{"compound": "ZnGaAsS", "space_group": "Pmm2", "method": "HSE", "calculated VBM–CBM gap [eV]": 1.7}
{"compound": "ScTi4C5", "space_group": "I4/m", "method": "r²SCAN", "volume [Å³/atom]": 11}
{"compound": "RbTiTaO5", "space_group": "Pnma", "method": "HSE06+D3", "calculated Eg^dir [eV]": 4.96, "calculated Eg (with SOC) [eV]": 4.85, "density [g/cm3]": 5.77, "signed distance to the hull of all other phases (positive above) [meV/atom]": -10}
{"compound": "AgCuHgZnBr6", "space_group": "P2", "method": "r2SCAN+rVV10", "bulk modulus B [GPa]": 19}
{"compound": "TiCoB", "space_group": "P-62m", "method": "r²SCAN", "shear modulus μ [GPa]": 179.2, "modulus of elasticity in tension [GPa]": 434}
{"compound": "Si15C16P", "space_group": "I-43m", "method": "r²SCAN", "lowest plasma energy Ep over electric-field directions [eV]": 3.14, "intermediate principal plasma energy normalized to the largest": 1, "solar absorptivity of a planar surface [%]": 72, "visible light transmittance of a film 10 nm thick [%]": 90, "Q_LSP (−ε′/ε″) at 633 nm": 0.00, "optical reflectance for 633 nm light [%]": 13}
{"compound": "Co3Ga3O8", "space_group": "R-3m", "method": "r²SCAN", "largest local moment [μB]": 2.42, "magnetization [T]": 0.00, "lowest energy among non-FM spin configurations, referenced to FM [meV per magnetic atom]": -19}
{"compound": "BeSiS3", "space_group": "C222", "method": "r2SCAN+rVV10", "volume [Å³/atom]": 18}
{"compound": "1T-niobium disulfide", "method": "r2SCAN+rVV10", "volume [Å³/atom]": 19}
{"compound": "Cs2I4O11", "space_group": "P21", "system": "temperature: 300", "method": "Boltzmann equation in the hybrid HSE06", "HSE06-BTE average phonon linewidth normalized by frequency at room temperature [%]": 8.68}
{"compound": "HfTiCoCu", "space_group": "F-43m", "method": "r²SCAN", "volume [Å³/atom]": 15}
{"compound": "Ag3In8Ga", "space_group": "C2", "system": "(111) face", "method": "r²SCAN", "surface energy σ [J/m^2]": 0.6}
{"compound": "WBO4", "space_group": "I41/amd", "system": "temperature: 300", "method": "r2SCAN+U", "remark": "without scattering by spins", "largest principal value of the r2SCAN+U BTE lattice thermal conductivity tensor at room temperature [W m-1 K-1]": 57.39, "κl,avg (300 K, isotopically pure, BTE, r²SCAN+U) [W m-1 K-1]": 45.97, "r2SCAN+U phonon thermal conductivity in the a direction at room temperature from Boltzmann transport theory [W m-1 K-1]": 39.25, "r2SCAN+U phonon thermal conductivity in the b direction at room temperature from the Boltzmann transport equation [W m-1 K-1]": 39.25, "κph ∥ c (300 K, BTE, r2SCAN with Hubbard U) [W m-1 K-1]": 57.39}
{"compound": "LiSrO", "space_group": "P4/nmm", "system": "(110) face", "method": "r²SCAN", "surface energy σ [J/m^2]": 0.5}
{"compound": "Rh4Zn2Ga3", "space_group": "I4/mmm", "system": "(001) face", "method": "r²SCAN", "surface energy σ [J/m^2]": 1.0}
{"compound": "Bi(OH)Te·2H2O", "space_group": "Cm", "method": "optB86b-vdW", "magnetization M [μB per atom]": 0.0}
{"compound": "ZnSi2C2", "space_group": "R3m", "method": "r²SCAN", "magnetization M [μB per atom]": 0.0}
{"compound": "In4Te5", "space_group": "P-3m1", "method": "r2SCAN+rVV10", "formation energy [eV per atom]": -0.4}
{"compound": "cubic SrVO3", "space_group": "Pm-3m", "method": "GGA-PBEsol", "shear modulus μ [GPa]": 120, "modulus of elasticity in tension [GPa]": 300, "measured": "shear modulus 90 GPa, Young's modulus 224 GPa"}
{"compound": "PbSnGeTe3", "space_group": "Cm", "method": "r2SCAN+rVV10", "volume [Å³/atom]": 31}
{"compound": "Ru6Ag6ZnAlGe2Si2", "space_group": "P4mm", "method": "GGA-PBEsol", "magnetization M [μB per atom]": 0.0}
{"compound": "Th3Pd5-type Y3Si5", "method": "r²SCAN", "volume [Å³/atom]": 20}
{"compound": "Mn2PtO6", "space_group": "P-31m", "method": "r2SCAN+U", "largest local moment [μB]": 2.50, "magnetization [T]": 0.00, "lowest energy among non-FM spin configurations, referenced to FM [meV per magnetic atom]": -19}
{"compound": "molybdenum dioxide", "space_group": "I4/m", "method": "r2SCAN+U", "density [g/cm3]": 4.84, "signed distance to the hull of all other phases (positive above) [meV/atom]": 121, "measured": "MoO2 (monoclinic (distorted rutile), P21/c): density 6.5 g/cm³"}